At the r2SCAN level, neutral V_{Au} in LaPdAuAg [R3m] (supercell size: 32 atoms) shows an average outward breathing displacement of the defect's nearest neighbours of -0.024 Å and a largest displacement magnitude among host-lattice atoms of 0.175 Å.

According to HSE06, a MnAlSi(001) slab [P4/nmm] (22.8 Å slab) has a net magnetization of 1.0 Bohr magnetons per atom.

As measured, Sr2SiS4 (P21/m) has an optical gap of 4.35 eV (roughly, the onset of absorption, at an unstated temperature, by diffuse reflectance, on a powder). According to r2SCAN, Sr2SiS4 [P21/m] has a calculated maximum bandgap in the neighbourhood of the Fermi energy of 3.403 eV and a calculated electronic gap between occupied and empty levels of 3.403 eV.

At the PBEsol level, Y8GeSe3S3 [R-3m] shows a N(E) within ~0.4 eV of EF of 0.414 states/eV per atom.

At the vdW-DF-cx level, Bi_{V} (next to 6 Se) in Hf3V2Se9Te [P3m1] (1 out of 6) (remark: doubtful: it includes the strain energy of another functional's geometry) shows an energy of substitution of 1.3 eV.

At the r2SCAN level, MnCoCuAl [F-43m] shows a net magnetization of 1.2 Bohr magnetons per atom.

At the HISS level, a BaTlSb(10-10) slab [P63mc] (12.6 Å slab) (remark: doubtful: it includes the strain energy of another functional's geometry) shows a γ_surf of 0.7 J/m2.

According to WC, Ni6Co3Cu2Al [Immm] has a calculated bandgap energy of 0.0 eV.

At the r2SCAN level, SrCaAl2O5 [Cm] (remark: doubtful: the cell and its end members may not have kept one structure) shows a Ca2Al2O5–Sr2Al2O5 mixing energy (Ima2 endmembers as reference) of 14.06 meV per atom.

At the r2SCAN+rVV10 level, a neutral Zr-on-In antisite in Zr2PdNi3In2 [P-4m2] (32-atom cell, from the pure elements) shows an energy of formation of 0.5 eV.

According to r2SCAN, Sb substituting for Ga (site 1 of 2) in hexagonal Ga2S3 [P61] (1 in 12) has an energy of substitution of 2.2 eV.

According to PET-OMat-S (machine-learned potential), NbW2Rh3Al6 [Cmmm] has a formation energy of -0.5 eV atom⁻¹.

According to r2SCAN, neutral Ca_{Sr} (site 1 of 2) in Sr2CaPbS4 [P2/m] (32-atom supercell, elemental reference states) has an energy of formation of 0.0 eV.

According to HISS, Cd_{Ga} in Au5Ga2Ge2 [C2/m] (1 out of 6) has a N(E) within ~0.4 eV of EF of 0.284 states/eV per atom.

According to r2SCAN, a neutral Na vacancy in KNa2NiO2 [I4/mmm] (30-atom cell) (remark: doubtful: the average over energy may be far from the value at the Fermi level itself, and can even change the other way) has a N(E) within ~0.4 eV of EF of 0.278 states/eV per atom and a spin polarisation in the vicinity of the Fermi level of -99.00 %.

According to SevenNet-l3i5 (machine-learned potential), a Ti3Co2Cu3(10-10) slab [P-62m] (11.2 Å slab) has a γ_surf of 2.3 J/m2.